First-principles data

Crystal, Symmetry, System, Functional, Remark, Result, expt.
InSbS3, -, sheet, GGA-PBE, -, in-plane ⟨Y2D⟩ 20.73 N/m, -
wurtzite GaAs, P63mc, -, PBEsol+D3(BJ), -, electron band mass 0.04 m_0, GaAs (phase not stated): electron mass = 0.067 m_e (isotropic)
rhombohedral NSiTaZr, R3m, -, LDA, -, V/N 14.1 Å3/atom, -
CaF2-type CoSi2, -, -, SCAN, without LO-TO splitting, top zone-centre optical mode 345 1/cm, -
orthorhombic ReRu2Si2Y, Cmmm, uniaxial strain ∥ [100]: +1%, SevenNet-0 (machine-learned potential), -, V/N 16.5 Å3/atom, -
tetragonal Na2NbO6Ta, P4/mmm, "-4.5% [100] uniaxial strain, lateral dimensions fixed", PET-OMat-S (machine-learned potential), -, ΔE vs. the undeformed cell 39.17 meV per atom; tension-positive uniaxial stress -23.67 GPa, -
rhombohedral AlB5N6, R3, -, LDA, -, orientationally averaged effective hole mass (harmonic average) 0.733 m_0, -
trigonal Mo2S7TeV2, P3m1, "(0001) biaxial strain, ε = -2%", PBE+D3(BJ), -, calculated electronic band gap 0.00 eV, -
hexagonal MoS4V, P-6m2, "(0001) biaxial strain, ε = -0.5%", LDA, -, "near-Fermi-level density of states (DOS, window half-width ≈ 0.2 eV) 0.506 states/eV per atom; largest local magnetic moment (spin contribution) 0.000 Bohr magnetons", -
Ba3Zr2O7, I4/mmm, -, HSE, -, "calculated direct gap Eg,dir 4.851 eV", -
GeGaSbTe4, -, sheet, PBE+rVV10L, doubtful, valence band maximum below the vacuum level 5.06 eV, -
MgZnO2, Pm, -1% biaxial strain in the (010) plane, vdW-DF-cx, -, orientationally averaged effective hole mass (harmonic average) 0.938 m_0, -
trigonal BNb2, P-3m1, -, GGA-PBE, -, "near-Fermi-level density of states (DOS, window half-width ≈ 0.2 eV) 0.661 states/eV per atom; ⟨vF⟩ 3.903 10⁵ m/s", -
Bi2InGaO6, P-3m1, -, LDA, -, calculated density 8.087 g/cm³; average nearest-neighbour interatomic distance 2.197 angstrom; a-axis length 3.568 angstrom; cell length c 13.01 angstrom; mean bond length between the Bi site and its 5 nearest neighbours 2.238 angstrom, -
orthorhombic GeO6Si2, C222, "-2.25% [001] uniaxial strain, lateral dimensions fixed", HSE06@PBE, -, calculated electronic band gap 6.69 eV, -
hexagonal HfN2W, P-6m2, uniaxial strain ∥ [0001]: -1.6%, GGA-PBEsol, -, "near-Fermi-level density of states (DOS, window half-width ≈ 0.2 eV) 0.357 states/eV per atom", -
anatase (O2Ti), -, "(001) biaxial strain, ε = +1.5%", GGA-PBE, -, V/N 11.8 Å3/atom, unstrained O2Ti (I41/amd): volume = 11.36 Å³/atom (diffraction)
tetragonal Na2O5Sn2, P4/mmm, -, GGA-PBE, doubtful, "near-Fermi-level density of states (DOS, window half-width ≈ 0.2 eV) 0.057 states/eV per atom", -
tetragonal KLaO6Ru2, P4/mmm, shear strain of +3.6% between the [110] and [001] directions, MACE-MPA-0 (machine-learned potential), -, ΔE vs. the undeformed cell 3.170 meV per atom; shear stress τ 2.207 GPa, -
orthorhombic Hf3O8Sn, Pmm2, uniaxial strain ∥ [100]: +1%, GGA-PBE, -, electron band mass 0.45 m_0, -
orthorhombic CoPtRuSi6, Imm2, -, GGA-PBE, doubtful, V/N 14.7 Å3/atom, -
cubic perovskite AlLaO3, -, -, LDA, doubtful, orientationally averaged effective hole mass (harmonic average) 0.881 m_0, -
trigonal As2Ga3P, P3m1, uniaxial strain ∥ [1-100]: -1%, GGA-PBEsol, -, average strain perpendicular to the loading direction 0.225 %, -
tetragonal CuLaOSe, P4/nmm, "(110) biaxial strain, ε = +2%", GW (G₀W₀@PBEsol), -, "calculated direct gap Eg,dir 2.081 eV", "unstrained CuLaOSe (tetragonal, P4/nmm): band gap = 2.82 eV (direct)"